First-principles data

crystal; space group; system; experimental value; theory; atomic volume [Å3/atom]
Al4AsNP2; Pm, #6; -; -; PBEsol; 17.9
LiLa2AuO2Te2; P-4m2; -; -; MS-B86bl; 21.7
MgLaAg2Hg2; P-3m1; -; -; PET-MAD-S 1.6 (machine-learned potential); 22.9
As3La6P; Cm, #8; -; -; MACE-MPA-0 (machine-learned potential); 33.3
AsP3Si2Zn2; C2, #5; -; -; vdW-DF3-opt2; 19.6
AgAsLi2S4; I-42m, #121; -; -; PET-MAD-S 1.6 (machine-learned potential); 20.8
CaPPt; P63/mmc, #194; -; -; PET-OMAD-S (machine-learned potential); 19.5
MgAl2TiO6; R-3; -; -; r2SCAN; 10.2
O6Sr2TiZr; Pm, #6; -; -; MACE-MPA-0 (machine-learned potential); 17.9
CSi; Imm2, #44; at 2 GPa; CSi (R3m) at ambient pressure: volume = 10.36 Å³/atom (diffraction); GFN1-xTB (tight binding); 12.0
Co2LiNaO4; R-3m, #166; 1 + 1 superlattice; -; PET-MAD-S 1.6+D3(BJ) (machine-learned potential); 8.5
GeS2; I-42d; -; volume = 22.88 Å³/atom (diffraction); r2SCAN; 24.2
MgMoO4; Cmcm, #63; -; MgMoO4 (C2/m): volume = 13.23 Å³/atom (293 K, diffraction); rVV10; 13.3
Cd3MgS3Se; P3m1, #156; at 4 GPa; -; HSE03; 24.1
AcF2I; P-3m1, #164; -1.6% uniaxial strain along [1-100]; -; r2SCAN+rVV10; 23.8
Mg5SSe4; Immm, #71; -; -; PBEsol; 19.7
RuIrGa2; Fm-3m; -; -; r2SCAN; 13.6
Na2SbScTe4; P2/m, #10; -; -; PET-OMat-S (machine-learned potential); 31.0
BaGe3SiSr3; Pmm2, #25; -; -; vdW-DF-cx; 29.1
Ru2Ta2W; I4mm, #107; -; -; r2SCAN; 15.9
palmierite-type O8Sr3V2; -; -; volume = 14.10 Å³/atom (diffraction); PBEsol; 13.8
CHf3N3Nb; Immm, #71; -; -; r2SCAN+SOC; 11.6
Cd2SeTe; R3m, #160; -; -; SG4; 31.2
NiSiZr; P4/nmm, #129; -; -; rMS-RPBEl; 15.1
SSeTe4Zn6; I222, #23; -0.8% biaxial strain in the (010) plane; -; HSE06; 23.6
Ag2PdY3; P4/mmm, #123; at 0.5 GPa; -; LDA; 21.3
At3BrHf4N4; Fmm2, #42; -; -; r2SCAN+D3(BJ); 24.2
Cu6NbTi; P4/mmm, #123; -; -; r2SCAN+rVV10; 12.7
HfZn2Ga; F222; -; -; r2SCAN+SOC; 16.6
ScSrTe4Y; P2/m, #10; +0.8% biaxial strain in the (001) plane; -; HSE06; 36.3
VSi; P213; -; -; vdW-DF-C09; 13.1
O4Os; I-42m, #121; at 6 GPa; O4Os (C2) at ambient pressure: volume = 16.43 Å³/atom (diffraction); PET-OMat-S+D3(BJ) (machine-learned potential); 13.1